According to r²SCAN, BaMn2Ge2 in I4/mmm has a density of states within about 0.2 eV of the Fermi level of 0.620 states/eV per atom, a spin polarisation near the Fermi level of -2.17 % and a largest spin moment on one atom of 3.273 μB. Experimentally, it has an ordered moment of 3.6 μB (for Mn, 2 K, neutron diffraction).